{"formula": "CaSiO2(OH)2", "sg": "Fdd2", "xc": "r²SCAN+rVV10", "calculated Eg^dir [eV]": 6.05}
{"formula": "Hg4O3Br", "sg": "P-1", "xc": "HSE06", "calculated Eg^dir [eV]": 1.66}
{"formula": "Zn4Ni3Co2Se9", "sg": "C2", "xc": "r2SCAN", "calculated Eg^dir [eV]": 0.49}
{"formula": "orthorhombic copper germanium selenide", "xc": "HSE06", "calculated Eg^dir [eV]": 0.15, "density [g cm⁻³]": 5.52, "energy relative to the most stable decomposition products [meV/atom]": 5, "observed": "band gap = 0.78 eV, density = 5.57 g/cm³"}
{"formula": "Ba7Hf2O11", "sg": "I4/mmm", "xc": "HSE06", "calculated Eg^dir [eV]": 3.90}
{"formula": "Ca3InN3", "sg": "P63/m", "xc": "HSE06", "calculated Eg^dir [eV]": 1.80}
{"formula": "CdSiN2", "sg": "I-42d", "xc": "HSE06", "calculated Eg^dir [eV]": 3.59}
{"formula": "Li2MnFe2O5", "sg": "P1", "xc": "HSE06", "calculated Eg^dir [eV]": 3.11}
{"formula": "1T-hafnium disulfide", "sg": "P-3m1", "xc": "HSE06", "calculated Eg^dir [eV]": 2.81}
{"formula": "Lu2CdTiO6", "sg": "Cm", "xc": "HSE06", "calculated Eg^dir [eV]": 4.52}
{"formula": "AgInSnSe4", "sg": "I-4", "xc": "HSE06", "calculated Eg^dir [eV]": 1.56}
{"formula": "Ag2AuSbTe3", "sg": "Cc", "xc": "HSE06", "calculated Eg^dir [eV]": 1.38}
{"formula": "praseodymium(III) oxide (Pr2O3)", "sg": "R-3c", "xc": "r2SCAN", "remark": "4f levels left out", "calculated Eg^dir [eV]": 4.55}
{"formula": "actinium oxychloride (AcOCl)", "sg": "P4/nmm", "xc": "HSE06", "calculated Eg^dir [eV]": 5.73}
{"formula": "MoSi2O5(PO4)", "sg": "Ccc2", "xc": "r²SCAN+U", "calculated Eg^dir [eV]": 2.22}
{"formula": "Li7ONTe", "sg": "Imma", "xc": "HSE06", "calculated Eg^dir [eV]": 3.63, "calculated band gap with SOC [eV]": 3.38}
{"formula": "Na3LaO3", "sg": "Pm-3m", "xc": "HSE06", "calculated Eg^dir [eV]": 2.33}
{"formula": "CsPd2Se2", "sg": "R-3m", "xc": "HSEsol", "calculated Eg^dir [eV]": 1.72, "density [g cm⁻³]": 5.99, "energy relative to the most stable decomposition products [meV/atom]": 39}
{"formula": "KAu2BiP2", "sg": "C2/c", "xc": "HSE06", "calculated Eg^dir [eV]": 0.90}
{"formula": "BaIr2As2", "sg": "P3221", "xc": "HSE06", "calculated Eg^dir [eV]": 0.39}
{"formula": "NaBiTc2O6", "sg": "R3", "xc": "HSE06", "calculated Eg^dir [eV]": 2.34}
{"formula": "Ra2CaMoO6", "sg": "Fm-3m", "xc": "HSE06", "calculated Eg^dir [eV]": 3.58, "density [g cm⁻³]": 7.48, "energy relative to the most stable decomposition products [meV/atom]": -71}
{"formula": "ordered TlIn0.5Ga0.5Te2", "sg": "I-42m", "xc": "HSE06", "calculated Eg^dir [eV]": 1.13, "density [g cm⁻³]": 6.96, "energy relative to the most stable decomposition products [meV/atom]": 2, "observed": "TlIn0.5Ga0.5Te2 (alloy, I4/mcm): band gap = 0.85 eV (thermal gap from resistivity and Hall carrier density)"}
{"formula": "vanadium pentoxide (V2O5)", "sg": "I213", "xc": "HSE06", "calculated Eg^dir [eV]": 4.38, "observed": "V2O5 (Pmmn): smallest direct gap = 2.3 eV (powder, diffuse reflectance)"}